Formula  Space group  System  Theory  Remark  Volume [Å³/atom]  expt.
ordered WS0.5Se1.5  C2/m, #12  +3% equibiaxial strain in (100)  GFN1-xTB (tight binding)  -  19.3  -
Co3Ni3Cd2C2  P4mm  -  LDA  doubtful  10.6  -
MnZnTiO4  Imma  +0.75% uniaxial strain along [001]  SevenNet-0 (machine-learned potential)  -  11.6  -
Zn2PbBi  Pm  -  PBE  -  24.4  -
CaLa2HfO6  P21/c, #14  -  MACE-MPA-0 (machine-learned potential)  -  14.7  -
Ti5C2N3  C2/m, #12  -  r2SCAN  -  9.8  -
Ba2AlTaO6  P4/mmm, #123  -  PBE  -  13.3  -
Ni7AuIn4  P2/m  -  SevenNet-l3i5 (machine-learned potential)  -  14.6  -
rhombohedral BiFeO3  R3c  at 20 GPa  PET-OMat-S (machine-learned potential)  -  10.6  BiFeO3 (R3c) at ambient pressure: volume 12.47 Å³/atom (295 K, diffraction)
MnFePtNi  Pmmm, #47  -  PBEsol  -  12.3  -
Ge3SiO8  Cmmm  +1% biaxial strain in the (001) plane  PBEsol  -  9.1  -
As  Cmce, #64  -  LDA  -  21.8  volume 22.43 Å³/atom (diffraction)
TlLuS2  R-3m, #166  -  PBEsol  -  24.0  -
ordered Ge1.5Si1.5N4  Pm, #6  +0.5% [001] uniaxial strain  MACE-MPA-0 (machine-learned potential)  -  11.6  -
Li2TaNbO6  R-3, #148  +1.5% equibiaxial strain in (0001)  MACE-MPA-0 (machine-learned potential)  -  11.2  -
AlCu  P-6m2, #187  -  r2SCAN  -  13.3  AlCu (C2/m): volume 14.03 Å³/atom (diffraction)
AgCu2In  F-43m, #216  -  r2SCAN  -  15.4  -
ordered TiSi0.75Ge0.25  Fmmm, #69  -2.4% [001] uniaxial strain  PBEsol  -  14.3  -
SrMgO2  R-3m  at 4 GPa  r2SCAN  -  12.6  -
WTiMo2S8  P-6m2  -  rev-vdW-DF2  -  18.1  -
YTaO4  P-4m2  at 2.5 GPa  LDA  -  10.8  YTaO4 (P2/c) at ambient pressure: volume 12.25 Å³/atom (diffraction)
LiCuZrS3  Cmcm, #63  -  PET-MAD-S 1.6+D3(BJ) (machine-learned potential)  -  17.8  -
Ag3AuCu2Sn2  Amm2  -2.25% biaxial strain in the (001) plane  PBEsol  -  16.7  -
BaCaTi2O6  P4mm, #99  +1% equibiaxial strain in (001)  rigid-ion Morse (force field)  doubtful: it relaxed to a cell whose proportions differ from the given one's by over 8%  12.2  -